Calculated properties

Within RPBE, IrCo3 [P-6m2] is found to have a magnetic moment per atom of 1.4 μB/atom.
An Ag substitutional (Ag_Cd) in hcp Cd (+2% equibiaxial strain parallel to (0001), Ag doping level 6.25%) was studied in GGA-PBE, where its length of lattice vector a equals 3.096 Å and its ⟨d⟩ from the doped site to its 12 NNs equals 3.133 Å.
Within GGA-PBEsol, the (1 1 0) facet of TiCoNiAl [P4mm] (slab thickness = 4.1 Å) is found to have a work function Φ of 4.5 eV.
As substituting for Si in Hf2Zr2Si4Se3S [Cm] (1 in 16) was studied in PET-OMat-S (machine-learned potential), where its substitution energy equals 0.0 eV.
Fe4AlGeO8 [F-43m] was studied in SevenNet-l3i5 (machine-learned potential), where its VRH shear modulus G equals 42.54 GPa, its E_Hill equals 116.5 GPa, its maximum phonon frequency at Γ (simulation cell) equals 682.4 cm^-1 and its mixing enthalpy with respect to Fd-3m Fe2AlO4 and Fd-3m Fe2GeO4 equals 10.15 meV/atom.
Within r²SCAN, the (0 1 0) facet of TaVO5 [P21/m] (slab thickness = 3.7 Å) is found to have an average nearest-neighbor distance of 1.749 Å, a slab thickness between the outermost nuclei of 2.190 Å and a min. internuclear distance of 1.609 Å.
A W atom occupying a Ta lattice site (W_Ta) in Ta2O5 [Pbam] (1 of 8 replaced) was studied in GGA-PBEsol (remark: doubtful), where its total spin moment m_s of the cell equals 0.089 μB and its largest atomic spin magnetic moment equals 0.034 μB.
Within GGA-PBEsol, the (1 1 0) facet of ordered PbS0.2Se0.8 [I4/mmm] (slab thickness = 9.1 Å) (remark: doubtful) is found to have a surface energy per unit area of 0.2 J m-2.
Within HSE06@PBE, the (11-20) facet of Li3LaCSe [P3m1] (slab thickness = 6.1 Å) is found to have an ionization potential of 3.5 eV.
Within GGA-PBEsol, a Sb atom occupying a Ni lattice site (Sb_Ni) in NiO [R-3m] (1 of 14 replaced) is found to have a length of lattice vector a of 2.973 Å, a cell length c of 7.196 Å, a ⟨d⟩ from the doped site to its 6 NNs of 2.258 Å and a volumetric strain based on volume per atom of 5.039 %.
Within LDA, the (0 0 1) facet of rock salt MnO (slab thickness = 8.9 Å) (remark: not the ground state) is found to have a magnetic moment per atom of 2.4 μB/atom.
PbGe [F-43m] was studied in WC, where its calculated band gap E_g equals 0.0 eV.
Measurements on WN (phase not stated) find a work function of 5 eV. The (11-20) facet of hexagonal WN [P-6m2] (slab thickness = 4.3 Å) was studied in GGA-PBE, where its work function Φ equals 4.4 eV.
GeSb2Se2Te2 [R3m] was studied in rev-vdW-DF2 (remark: doubtful: the gap is so narrow that the bands may be inverted), where its electron effective mass equals 0.13 m0.
The (1 0 0) facet of HfZrN [Pmn21] (slab thickness = 6.6 Å) was studied in LDA (remark: doubtful: it includes the strain energy of another functional's geometry), where its surface energy per unit area equals 2.7 J m-2.
Within GGA-PBEsol, the (11-20) facet of CSi3 [P3m1] (slab thickness = 6.8 Å) is found to have a calculated smallest valence-to-conduction band gap at the same k-point of 0.478 eV.
A neutral Se vacancy defect (v_Se) in a sheet of TaSn2S5Se (supercell of 36 atoms) was studied in GGA-PBEsol, where its density of states N(E) averaged over approximately E_F ± 0.4 eV equals 0.175 states/eV per atom.
Within r²SCAN, Pd2AuCu3Sn6 [R3] is found to have a calculated band gap E_g of 0.0 eV.
A Sc atom occupying an Al lattice site (Sc_Al) in AlN [F-43m] (1 of 27 replaced) was studied in GGA-PBE, where its substitution energy equals 0.3 eV.
Within optB88-vdW, a sheet of AgNO2 [Imm2] (1 layer) is found to have an ionization potential of 6.5 eV.
Li2SrGeS4 [I-42m] was studied in r²SCAN, where its second-order elastic constant C44 equals 26.69 GPa, its Poisson's ratio (Voigt–Reuss–Hill average) equals 0.262, its polycrystalline P-wave velocity equals 5.143 km/s, its S-wave velocity of the polycrystalline material equals 2.923 km/s and its Debye temperature from elastic constants equals 349.9 K.
A neutral Pd vacancy defect (v_Pd) in Co2PtPd [Cmmm] (supercell of 32 atoms) was studied in GGA-PBE, where its average outward breathing displacement of the defect's nearest neighbours equals -0.060 Å and its maximum host-atom displacement equals 0.078 Å.
The (11-20) facet of RhCo [R-3m] (slab thickness = 5.2 Å) was studied in GGA-PBE (remark: doubtful: it includes the strain energy of another functional's geometry), where its surface energy per unit area equals 2.5 J m-2.
In experiments on In0.25Ga0.75N (alloy, wurtzite, P63mc), the band gap is 2.71 eV (film, spectroscopic ellipsometry). ordered In0.25Ga0.75N [Pm-3m] was studied in LDA, where its calculated band gap E_g equals 0.0 eV.